1. D019 Mg₀.₂₅Cd₀.₇₅: DFT-r2SCAN volume 20.9 Å³/atom; vs experiment: volume = 21.22 Å³/atom (diffraction)
2. HfSiTe₄ (Cmc2₁, no. 36): r2SCAN+rVV10 volume 29.0 Å³/atom
3. InSCl (R3̄m, no. 166): rev-vdW-DF2 volume 24.8 Å³/atom
4. Na3Th(PO4)(P2O7) (P-1): DFT-r2SCAN volume 12.6 Å³/atom
5. Rb3(N3)F2 (C2/m): DFT-r2SCAN volume 22.1 Å³/atom
6. Ru₃P₂ (Pn3̄m, no. 224): DFT-r2SCAN volume 15.7 Å³/atom
7. RuPd₂Al₃ (P3̄m1, no. 164): DFT-r2SCAN volume 13.8 Å³/atom
8. cubic Na₃PSe₄: DFT-HSE06 volume 24.6 Å³/atom
9. Rh₂FeGa (Fm3̄m, no. 225): DFT-r2SCAN volume 13.4 Å³/atom
10. Na2Li4Br3Cl3 (P4mm): DFT-r2SCAN volume 20.8 Å³/atom
11. K4H3(OH) (Cm): vdW-DF-cx volume 19.7 Å³/atom
12. LiSr₂Ge₃ (P6/mmm, no. 191): DFT-r2SCAN volume 25.0 Å³/atom
13. hexagonal Laves phase VBe₂: DFT-r2SCAN volume 9.7 Å³/atom
14. BiMoO₄(IO₃) (P3, no. 143): vdW-DF-cx volume 15.5 Å³/atom
15. Na₄BaAs₂ (R3̄m, no. 166): r2SCAN+rVV10 volume 26.6 Å³/atom
16. MoO₃·H₂O (Cc, no. 9): r2SCAN+rVV10 volume 10.7 Å³/atom